1. monoclinic ordered Sn0.0625Si0.4375Ge0.5 [Cm], biaxially strained by -2.4% in the (100) plane: HSE06@PBE calculated VBM–CBM gap 0.69 eV
2. tetragonal Sn2MnSr [I4/mmm]: PBE (remark: not the ground state) atomic volume 28.5 Å3/atom
3. monoclinic manganese(II) chloride [C2/m], biaxially strained by -1.2% in the (001) plane: rev-vdW-DF2 maximum site-projected spin moment 4.392 Bohr magnetons, strain energy E_s 1.827 meV per atom, mean in-plane normal stress in the tension-positive convention -0.925 GPa
4. orthorhombic VNb2N3 [Immm], at 3 gigapascals: r2SCAN density of states within about 0.2 eV of the Fermi energy 0.388 states/eV per atom, electron spin polarization in an energy window around E_F 22.04 %, maximum site-projected spin moment 1.854 Bohr magnetons
5. YTaO4 [C2/m], -3% uniaxial strain along [100]: HSE06@PBE calculated VBM–CBM gap 5.52 eV; vs measured: unstrained YTaO4 (phase not stated): optical gap = 5.0 eV (luminescence excitation spectrum)
6. monoclinic PbSnO2 [Cm]: HSE06 calculated E_g (direct) 2.305 eV
7. orthorhombic FeMgAs [Pnma]: PBE maximum site-projected spin moment 1.430 Bohr magnetons
8. scheelite-type NaO4I [I41/a], at 6 GPa: LDA atomic volume 11.6 Å3/atom; vs measured: NaO4I (I41/a) at ambient pressure: volume = 14.18 Å³/atom (diffraction)
9. rhombohedral ordered Cd0.5Hg0.5S [R3m]: LDA ΔH_f -0.47 eV per atom
10. HT-clinoenstatite magnesium metasilicate, uniaxial [010] strain of -2%: PBEsol m_e* 0.43 m_e
11. orthorhombic GeSi2O6 [C222], uniaxial [001] strain of +1%: PBE atomic volume 15.1 Å3/atom
12. orthorhombic VWTa3C5 [Imm2], biaxially strained by +2% in the (001) plane: PBEsol cell parameter a 3.151 Å, unit cell dimension b 4.460 Å, c lattice constant 15.26 Å, crystal density 12.97 g/cc, mean nearest-neighbour (NN) spacing 2.182 Å, shortest C nearest-neighbour distance 2.157 Å